Computed values

Mg2CdZnTe4 (Cm, #8) was studied in hybrid DFT (HSE06), where its calculated band gap equals 2.30 eV. CaAgSeCl (R-3m) was studied in DFT (LDA), where its calculated band gap equals 1.57 eV. Ba2Zn4Al2SiGe (Amm2, #38) (uniaxial strain ε = -0.75% along [001]) was studied in DFT (r2SCAN), where its calculated band gap equals 0.00 eV. Within r²SCANh, silver nitrate (R-3c, #167) is found to have a calculated band gap of 2.98 eV. Within DFT (LDA), ZrNbSb (I4/mmm) (+2% biaxial strain in the (100) plane, other dimensions held) is found to have a calculated band gap of 0.00 eV. Sr2MgZn (P4/mmm) (+3.38% shear strain between [100] and [001]) was studied in hybrid DFT (HSE06), where its calculated band gap equals 0.00 eV. Co4NiPtGa6 (I4/mmm, #139) (P = 15 GPa) was studied in HISS, where its calculated band gap equals 0.00 eV. NaSbSSe (R3m) was studied in hybrid DFT (HSE06), where its calculated band gap equals 1.14 eV. Within DFT-PBEsol, Ca4PCl5 (C2/m, #12) (uniaxial strain ε = +2% along [100]) is found to have a calculated band gap of 1.80 eV. HfTi2GeC4 (P3m1, #156) (with the lattice vectors of HfTi2SiC4) was studied in r²SCAN50, where its calculated band gap equals 3.78 eV. 8H-SiC (P63mc) was studied in hybrid DFT (HSE06), where its calculated band gap equals 2.68 eV. Measurements on it find a band gap of 2.86 eV (8H, indirect, exciton gap). Within hybrid DFT (HSE06), MgCuZn2O4 (Pmm2) is found to have a calculated band gap of 2.70 eV. Within HISS, strontium thioaluminate (I422, #97) (with the lattice vectors of BaAl2S4) is found to have a calculated band gap of 5.24 eV. calcium magnesium oxide (Pmmn, #59) ((001) biaxial strain, ε = +1.6%) was studied in HLE17, where its calculated band gap equals 5.11 eV. Y2ZnSb (Amm2) was studied in HISS+SOC, where its calculated band gap equals 0.00 eV. Within hybrid DFT (HSE06), TiMo2RuN2 (Imm2, #44) is found to have a calculated band gap of 0.00 eV. Within hybrid DFT (HSE06), Ta2TiAlN2 (P4/nmm, #129) is found to have a calculated band gap of 0.00 eV. YInF4 (C2/c) was studied in DFT (r2SCAN), where its calculated band gap equals 3.03 eV. NaAgSe (P63/mmc, #194) was studied in hybrid DFT (HSE06), where its calculated band gap equals 0.66 eV. Within hybrid DFT (HSE06), MgCd5S4Se2 (Cm) is found to have a calculated band gap of 2.17 eV. Within DFT (LDA), Mg2BeZnSe4 (I-42m) is found to have a calculated band gap of 2.25 eV. LiTaRuPb (F-43m) was studied in hybrid DFT (HSE06), where its calculated band gap equals 1.42 eV. Within r²SCAN+D3(BJ), HfPt2Se6 (R-3) (on the lattice of HfPt2S6) is found to have a calculated band gap of 0.65 eV. lutetium stannate (C2/m, #12) was studied in r²SCAN+D3(BJ)-ATM, where its calculated band gap equals 3.15 eV. silver antimony selenide (Pnma, #62) (with the lattice vectors of AgSbS2) was studied in DFT (r2SCAN), where its calculated band gap equals 1.18 eV. In experiments on unstrained AgSbSe2 (Fm-3m), the band gap is 0.58 eV (298 K). Within SCAN, LaInS2 (R-3m, #166) is found to have a calculated band gap of 0.32 eV. WB4 (P63/mmc) was studied in HISS+SOC, where its calculated band gap equals 0.00 eV. Within SCAN, LiSr4B3N6 (Im-3m, #229) is found to have a calculated band gap of 2.51 eV. InGa5Se5S (Cm, #8) (P = 2 GPa) was studied in HSE06+D3(BJ), where its calculated band gap equals 1.51 eV. Within hybrid DFT (HSE06), rhombohedral boron nitride (P = 3 GPa) is found to have a calculated band gap of 5.23 eV. Measurements on BN (3-layer polytype, R3m) at ambient pressure find an optical gap of 5.95 eV (8 K, micro-photoluminescence). Within DD-r²SCANH, CsRb3Tl2In2Te4 (Pm, #6) is found to have a calculated band gap of 1.96 eV. LaLu3O6 (Pmn21) (-1% biaxial strain in the (100) plane) was studied in r²SCANh, where its calculated band gap equals 3.74 eV.